{"compound": "orthorhombic SrTcO3 (1 0 1) surface", "method": "DFT (r2SCAN)", "specific surface energy [J m-2]": 1.39}
{"compound": "BaLa3As3S", "space_group": "Pmmn, no. 59", "method": "DFT (r2SCAN)", "theoretical smallest direct band-gap energy Eg,dir [eV]": 0.16}
{"compound": "Sr4O3", "space_group": "C2/m, no. 12", "method": "DFT (r2SCAN)", "mean atomic volume [Å³ per atom]": 21.9}
{"compound": "Hf2Zr2Mn6InGa", "space_group": "P2, no. 3", "method": "DFT (r2SCAN)", "volumetric mass density [g/cm3]": 8.44, "E_hull (compound itself excluded from the hull) [meV/atom]": 31, "cohesive energy (E_coh) [eV/atom]": 4.32, "DOS at the Fermi level [per eV per atom]": 0.60}
{"compound": "SrCuAsF7", "space_group": "P-1", "method": "DFT (r2SCAN)", "volumetric mass density [g/cm3]": 2.97, "E_hull (compound itself excluded from the hull) [meV/atom]": 73, "cohesive energy (E_coh) [eV/atom]": 4.14}
{"compound": "LaSn3Si3", "space_group": "P-3, no. 147", "method": "DFT (r2SCAN)", "mean atomic volume [Å³ per atom]": 24.5}
{"compound": "LaMnSi2", "space_group": "Cmcm, no. 63", "method": "DFT (r2SCAN)", "volumetric mass density [g/cm3]": 5.29, "E_hull (compound itself excluded from the hull) [meV/atom]": -2, "cohesive energy (E_coh) [eV/atom]": 4.78, "DOS at the Fermi level [per eV per atom]": 0.38}
{"compound": "ZnGa2SnN4", "space_group": "Pna21, no. 33", "method": "HSE06, with r2SCAN's spin-orbit correction", "theoretical bandgap of the PV cell absorber [eV]": 2.06}
{"compound": "MnHfN2", "space_group": "I41/amd, no. 141", "method": "DFT (r2SCAN)", "volumetric mass density [g/cm3]": 9.61, "E_hull (compound itself excluded from the hull) [meV/atom]": 6, "cohesive energy (E_coh) [eV/atom]": 6.12, "DOS at the Fermi level [per eV per atom]": 0.16}
{"compound": "Ca2TiSe4", "space_group": "P2/c, no. 13", "method": "DFT (r2SCAN)", "mean atomic volume [Å³ per atom]": 26.1}
{"compound": "LaAuS", "space_group": "C2/m, no. 12", "method": "r2SCAN+rVV10", "remark": "the magnetic order is undecided", "magnetic moment per atom [μB per atom]": 0.02}
{"compound": "TiTl2", "space_group": "C2/m, no. 12", "system": "without spin polarization", "method": "optB86b-vdW", "mean atomic volume [Å³ per atom]": 22.8}
{"compound": "Sn2PO4F", "space_group": "P21/c, no. 14", "method": "the learned potential PET-MAD, at its own relaxed structure and not DFT's", "V0 (MLIP-relaxed structure) [Å³ per atom]": 18.02, "formation energy ΔEf with structures relaxed and evaluated by a machine-learned interatomic potential [eV/atom]": -2.042, "ΔE_MLIP vs. competing phases (all phases MLIP-relaxed) [meV/atom]": 29}
{"compound": "VCoB", "space_group": "Pnma, no. 62", "method": "DFT (r2SCAN)", "modulus of rigidity (G) [GPa]": 160, "Young's modulus (Y) [GPa]": 405}
{"compound": "H2Si2O3 (hydridosilsesquioxane)", "space_group": "P321, no. 150", "method": "DFT (r2SCAN)", "mean atomic volume [Å³ per atom]": 15.3, "experiment": "H2Si2O3 (R-3): volume = 12.79 Å³/atom (100 K, diffraction)"}
{"compound": "CsSrSi2NH6F22", "space_group": "P1, no. 1", "method": "DFT (r2SCAN)", "ΔEf [eV/atom]": -2.33}